- orthorhombic InGeSiP (Pmn2₁, No. 31): r²SCAN electronic part of the relative permittivity (ε_el) 11.81
- tetragonal CoSc₆N₄ (I4/mmm, No. 139): r²SCAN bulk modulus B 156 GPa
- orthorhombic NaAgSb₂ (Pna2₁, No. 33), temperature: 900, carriers: electrons, doping: 19: r²SCAN's bands with HSE06's correction to the gap (with spin-orbit coupling) calculated band gap in the presence of spin-orbit coupling 0.85 eV
- monoclinic MnCoGe₂ (P2₁, No. 4): r²SCAN bulk modulus B 116 GPa
- TiNbN2 (P63/mmc), (10-11) surface: GGA-PBEsol specific surface energy 2.18 J m⁻²
- orthorhombic LiBO₂ (Pna2₁, No. 33): r²SCAN formation energy per atom -2.56 eV/atom; vs expt.: LiBO2 (P21/c): formation enthalpy -2.6745 eV/atom (298.15 K)
- rock-salt ZrC: r²SCAN mean atomic volume 13.1 A^3/atom; vs expt.: volume 12.98 Å³/atom (298 K, diffraction)
- Mo4ReSi3 (I4/mcm), (411) surface: r²SCAN specific surface energy 2.50 J m⁻²
- monoclinic KVMoO₆ (Cc, No. 9): at 0 K, r²SCAN largest clamped electro-optic coefficient 44.49 pm/V, maximum ratio of clamped n³r to the dielectric constant in the field direction 18.29 pm/V, maximum clamped electro-optic figure of merit n³r 421.1 pm/V
- orthorhombic AlTeI (Pnma, No. 62): r²SCAN+rVV10 rigidity modulus 7 GPa, Young's modulus (Y) 18 GPa
- orthorhombic In₃SbSe₂ (Amm2, No. 38): r²SCAN+rVV10 net magnetic moment μ 0.00 Bohr magnetons per atom
- triclinic ZnSn₂Cl₆ (P1, No. 1): r²SCAN bulk modulus B 11 GPa
- orthorhombic TaNb₅InSb (Pmm2, No. 25), spin-orbit: if heavy: Eliashberg theory (on r²SCAN's linear response, with PBEsol's spin-orbit correction) superconducting transition temperature from isotropic Eliashberg theory 14.6 K, anisotropic Migdal–Eliashberg critical temperature T_c (r²SCAN, SOC-corrected where applicable) 15.1 K, dimensionless e-ph coupling constant 1.36, logarithmic moment ω_log of the Eliashberg spectral function at the r2SCAN level, after any spin-orbit correction 12.7 meV, Sommerfeld coefficient γ (r2SCAN, SOC-corrected where applicable) 51.12 mJ/(mol K²), intrinsic London penetration depth from r²SCAN, with any correction for spin-orbit coupling 93 nm
- orthorhombic IrPTe (Pbca, No. 61), temperature: 300: Boltzmann equation in r²SCAN Tr(κ_L)/3 (r2SCAN, T = 300 K) 24.7 W/(m K), minimum principal component of κ_ph(300 K) from the BTE at the r²SCAN level 16.76 W/(m K), anisotropy factor κ_lat(max)/κ_lat(min) at T = 300 K from the BTE with the r2SCAN meta-GGA 1.78, average phonon broadening relative to mode frequency at 300 K from the BTE with the r2SCAN functional 0.20 %, off-diagonal share of the lattice thermal conductivity at 300 K from r2SCAN Boltzmann transport 0.41 %
- Mg2GeO4 (Fd-3m), temperature: 150: r²SCAN lattice thermal conductivity along [001] at 150 K obtained by solving the BTE with r2SCAN force constants 104.27 W/(m K)
- tetragonal MgTi₄N₄ (I4/m, No. 87): r²SCAN crystal density 4.70 g/cm³, formation energy ΔE_cp relative to the most competing phases 89 meV atom⁻¹, cohesive energy 6.04 eV/atom, density of states at the Fermi level 0.32 per eV per atom
- hexagonal KSnBi (P6₃mc, No. 186): r²SCAN calculated energy gap 0.13 eV
- tetragonal MgHfZr (I4mm, No. 107): r²SCAN mean atomic volume 23.0 A^3/atom
- orthorhombic CaDy₂Ta₂WN₆ (Pnma, No. 62): HSE (remark: 4f levels left out) calculated energy gap 0.00 eV
- orthorhombic MnGeO₄ (010) surface (Pmmm, No. 47): r²SCAN specific surface energy 1.26 J m⁻²
- tetragonal Hg₂PoSe (001) surface (I-42d, No. 122): r²SCAN+rVV10 specific surface energy 0.19 J m⁻²
- triclinic Sr₃TeO₆ (P-1, No. 2): HSE calculated energy gap 5.09 eV
- monoclinic BeB₂C₄ (Cm, No. 8): G0W0 from r²SCAN calculated smallest direct gap from G0W0 with spin-orbit coupling 1.28 eV, calculated G₀W₀+SOC gap difference E_g(direct) − E_g(fundamental) 0.77 eV
- cubic Ba₂PbInO₆ (Fm-3m, No. 225): G0W0 from r²SCAN Fermi-level band narrowing in r2SCAN-based single-shot GW 3 %, width of the occupied bands in r²SCAN-based single-shot GW 5.77 eV, G_0W_0(r²SCAN) QP spectral weight Z at the Fermi energy 0.50